Calculated properties

rhombohedral Li<sub>2</sub>SbVO<sub>6</sub> [R-3] by r²SCAN+rVV10 → hole conductivity effective mass (directional harmonic mean) 1.831 m₀
tetragonal Hg<sub>2</sub>ClI [I4mm] by SevenNet-0+D3(BJ) (machine-learned potential) → lowest q = 0 optical phonon frequency ν<sub>opt</sub> (minus sign if imaginary) 11.69 cm-1
orthorhombic Fe<sub>7</sub>Pd [Cmmm], +1% uniaxial strain along [100] by DFT (PBE) → theoretical energy band gap 0.00 eV
PtCu5 [P2/m] by MACE-MPA-0 (machine-learned potential) → bulk modulus K 149 GPa
trigonal HfZrCl<sub>6</sub> [P312], at 4.5 GPa by PBE+D3(BJ) → unit-cell edge length a 5.869 Å, c-axis lattice parameter 5.645 Å, ρ 4.757 g/cc, mean nearest-neighbour (NN) spacing 2.478 Å, shortest Cl–neighbor distance in the first coordination shell 2.473 Å, longest Cl–X distance (X = first-shell neighbor) 2.509 Å
hexagonal KHgAs [P6<sub>3</sub>mc], on the lattice of KSnAs by AM05 (remark: doubtful) → electronic DOS in a window of about ±0.2 eV centered on the Fermi energy 0.244 states/eV per atom
InGaAl2O6 [Cm, #8], (010) plane strained biaxially by -2% by r2SCAN meta-GGA → strain energy E<sub>s</sub> 9.548 meV per atom, average of the two in-plane principal stresses (tension taken as positive) -7.120 GPa
HfZrCN [R3m], +3% biaxial strain in the (0001) plane by DFT (PBEsol) → unit-cell edge length a 3.338 Å, c-axis lattice parameter 15.59 Å, ρ 9.790 g/cc, mean nearest-neighbour (NN) spacing 2.315 Å, shortest Hf–neighbor distance in the first coordination shell 2.307 Å, longest Hf–X distance (X = first-shell neighbor) 2.313 Å
GeSi2O6 [C222], +1.6% biaxial strain in the (010) plane by DFT (PBEsol) → strain energy E<sub>s</sub> 3.870 meV per atom, average of the two in-plane principal stresses (tension taken as positive) 2.715 GPa
indium phosphide (InP), +1% biaxial strain in the (001) plane by GFN1-xTB (tight binding) → strain energy E<sub>s</sub> 1.270 meV per atom, average of the two in-plane principal stresses (tension taken as positive) 0.763 GPa
gallium nitride (GaN) by PET-OMat-S (machine-learned potential) → bulk modulus K 171 GPa; vs measured: bulk modulus 210 GPa (isotropic average of measured elastic constants)
Sr3Zr3In2N2 [P-4m2], +1.2% biaxial strain in the (001) plane by DFT (PBEsol) → electronic DOS in a window of about ±0.2 eV centered on the Fermi energy 0.603 states/eV per atom, strain energy E<sub>s</sub> 3.095 meV per atom, average of the two in-plane principal stresses (tension taken as positive) 1.830 GPa
ThSbTe [P4/nmm] by SevenNet-0 (machine-learned potential) (remark: without LO-TO splitting) → highest optical phonon frequency at Γ 122 cm-1
La3Tl [Pm-3m] by DFT-LDA → electronic DOS in a window of about ±0.2 eV centered on the Fermi energy 1.438 states/eV per atom, mean Fermi velocity ⟨v<sub>F</sub>⟩ 2.746 10⁵ m/s
trigonal silicon diselenide (SiSe<sub>2</sub>) [P3<sub>1</sub>21] by PET-OMat-S+D3(BJ) (machine-learned potential) → average volume per atom 24.5 Å^3/atom; vs measured: SiSe2 (Ibam): volume 28.28 Å³/atom (diffraction)
trigonal Mg<sub>2</sub>Hg<sub>4</sub>S<sub>3</sub>Se<sub>3</sub> [P3m1] by BLYP (remark: doubtful: it includes the strain energy of another functional's geometry) → formation energy -0.46 eV/atom
NaLiV2O4 [P-3m1] by HSE06 hybrid DFT → theoretical lowest direct bandgap 1.822 eV
trigonal Ni<sub>2</sub>Pd [P-3m1] by EAM (force field) → Voigt–Reuss–Hill shear modulus 53.40 GPa, Hill Young's modulus E<sub>H</sub> 142.6 GPa, elastic stiffness c11 233.2 GPa, elastic stiffness c12 108.4 GPa, elastic stiffness c13 92.15 GPa, elastic stiffness c33 248.6 GPa
body-centered cubic nickel, at 5 GPa by r2SCAN meta-GGA → electronic DOS in a window of about ±0.2 eV centered on the Fermi energy 1.633 states/eV per atom, mean Fermi velocity ⟨v<sub>F</sub>⟩ 3.263 10⁵ m/s
La2Ni7 [R-3m] by WC → electronic DOS in a window of about ±0.4 eV centered on the Fermi energy 0.920 states/eV per atom
rhombohedral Sc<sub>5</sub>Ga<sub>2</sub>N<sub>7</sub> [R-3m] by MACE-MPA-0 (machine-learned potential) → average volume per atom 10.9 Å^3/atom
cubic Cu<sub>3</sub>Mg<sub>3</sub>P<sub>4</sub> [P-43m] by TPSS → electronic DOS in a window of about ±0.2 eV centered on the Fermi energy 0.529 states/eV per atom
hexagonal Au<sub>2</sub>Cu [P6<sub>3</sub>/mmc] by WC → theoretical energy band gap 0.00 eV
tetragonal ZrSi<sub>4</sub>C<sub>5</sub> [I-4] by DFT (PBE) (remark: doubtful: it includes the strain energy of another functional's geometry) → formation energy -0.11 eV/atom
tetragonal BaCaMn<sub>2</sub>O<sub>6</sub> [P4/mmm], +1% biaxial strain in the (001) plane by DFT (PBE) (remark: not the ground state) → strain along the (001) plane normal -0.722 %
Pt2Si [P63/mmc], at 4 GPa by DFT (PBEsol) → unit-cell edge length a 4.081 Å, c-axis lattice parameter 5.957 Å, ρ 16.17 g/cc, mean nearest-neighbour (NN) spacing 2.500 Å, shortest Pt–neighbor distance in the first coordination shell 2.356 Å, longest Pt–X distance (X = first-shell neighbor) 2.979 Å; vs measured: Pt2Si (I4/mmm) at ambient pressure: density 16.268 g/cm³ (X-ray)
KLaSn2O6 [P4/mmm] by DFT (PBEsol) (remark: without LO-TO splitting) → highest optical phonon frequency at Γ 732 cm-1
trigonal Ga<sub>5</sub>Al<sub>3</sub>Se<sub>8</sub> [P3m1] by PET-OMat-S+D3(BJ) (machine-learned potential) → average volume per atom 24.5 Å^3/atom
FeCoB [Fmmm], +1.6% biaxial strain in the (100) plane by DFT (PBEsol) → longest Co–X distance (X = first-shell neighbor) 2.705 Å, strain along the (100) plane normal -1.330 %
ScYAl2N4 [Pm] by PET-MAD-S 1.6 (machine-learned potential) → average volume per atom 13.3 Å^3/atom
rock-salt silver iodide by GW (G0W0@PBE) → theoretical energy band gap 1.31 eV; vs measured: AgI (cubic): band gap 2.8 eV
wurtzite AlN [P63mc] by DFT (PBE) → elastic stiffness c33 353.9 GPa, elastic stiffness c44 111.0 GPa, VRH Poisson's ratio 0.242, hardness (Vickers, empirical estimate) 18.18 GPa, v<sub>L</sub> (polycrystal) 10.53 km s⁻¹, speed of sound (shear waves, polycrystal) 6.143 km s⁻¹; vs measured: C33 395 GPa (wurtzite), C44 125 GPa, Poisson's ratio 0.24 (ceramic), Knoop hardness 1200 kgf/mm² (wurtzite, 300 K), longitudinal speed of sound 10.79 km/s (ceramic, average over several tests, plate impact tests), transverse speed of sound 6333 m/s (wurtzite)